Crystal; Symmetry; System; Theory; Remark; Bulk modulus [GPa]; measured
Zr2CN; P4/mmm; superlattice with 1/1 periodicity; GGA-PBEsol; -; 254; -
Ti2Ni3; I4/mmm; -; EAM (force field); doubtful: it relaxed to a cell whose proportions differ from the given one's by over 8%; 128; -
Hf3Nb3Sn2; R32; superlattice with 1/1 periodicity; PET-OMat-S (machine-learned potential); -; 124; -
Ta8CuAuGa2; P4212; superlattice with 2/2 periodicity; MACE-MPA-0 (machine-learned potential); -; 207; -
Zr3Ti3CN2; P-31m; superlattice with 2/2 periodicity; MACE-MPA-0 (machine-learned potential); -; 146; -
Ir4CoPtNi2; P-4m2; 1 + 1 superlattice; PET-OMat-S (machine-learned potential); -; 262; -
Ta2NiIrP2; P21/m; superlattice with 4/4 periodicity; MACE-MPA-0 (machine-learned potential); -; 268; -
In2SbAs; P4/nmm; superlattice with 2/2 periodicity; r²SCAN; -; 61; -
AgCuCdSnSe4; I-4; -; MACE-MPA-0 (machine-learned potential); -; 44; -
Ti6CN2; P-31m; -; MACE-MPA-0 (machine-learned potential); -; 167; -
IrGaSi; P2/m; superlattice with 1/1 periodicity; PET-OMAD-S (machine-learned potential); -; 169; -
Cu3Ni3Sn2; P-3m1; 2 + 2 superlattice; PET-OMat-S (machine-learned potential); -; 133; -
Mg4S2SeTe; P-4m2; -; PET-OMat-S (machine-learned potential); -; 45; -
InCl; Fm-3m; -; AFQMC; -; 26; -
RbKCu2C4; P-4m2; superlattice with 1/1 periodicity; LDA; doubtful: it relaxed to a cell whose proportions differ from the given one's by over 8%; 37; -
Cr4BC; P4/nbm; superlattice with 1/1 periodicity; GGA-PBEsol; -; 335; -
Ti2W4MnCo; P21/m; superlattice with 2/2 periodicity; MACE-MPA-0 (machine-learned potential); -; 231; -
CrB-type NiB; -; -; HSE; -; 281; -
Li2MnBr2Cl2; Cmmm; superlattice with 1/1 periodicity; SevenNet-l3i5 (machine-learned potential); -; 20; -
Hf2Fe2Ir2AlGa; P-4m2; superlattice with 1/1 periodicity; PET-OMat-S (machine-learned potential); -; 192; -
KSbSTe; P21/m; -; MACE-MPA-0 (machine-learned potential); -; 18; -
rutile GeO2; P42/mnm; -; HSE; doubtful: two programs disagree under PBEsol; 254; bulk modulus 257.6 GPa (rutile, ultrasonics)
AlB2-type TaB2; P6/mmm; -; BEEF-vdW; -; 306; bulk modulus 336.3 GPa (AlB2-type hexagonal, powder, equation of state from high-pressure X-ray diffraction)
TaTiMn4B2; Amm2; superlattice with 1/1 periodicity; MACE-MPA-0 (machine-learned potential); -; 219; -
Ca2Pb2AsP; P4mm; -; HSE; -; 42; -
AlSe; Fm-3m; -; GGA-PBEsol; -; 70; -
Mg2Cd2Hg2S4TeSe; Cm; superlattice with 1/1 periodicity; PET-OMat-S (machine-learned potential); -; 47; -
Co4Mn2GaSi; P4/nmm; superlattice with 2/2 periodicity; PET-OMat-S (machine-learned potential); -; 200; -
BeMgCdSSe2; Pmm2; 1 + 1 superlattice; PET-OMat-S (machine-learned potential); -; 56; -
HfMn2Co2Zn; Imm2; 1 + 1 superlattice; GGA-PBEsol; not the ground state; 196; -
Ga2Al2P3Sb; P3m1; -; MACE-MPA-0 (machine-learned potential); -; 77; -
AgAuAl2; Pm; superlattice with 1/1 periodicity; MACE-MPA-0 (machine-learned potential); -; 90; -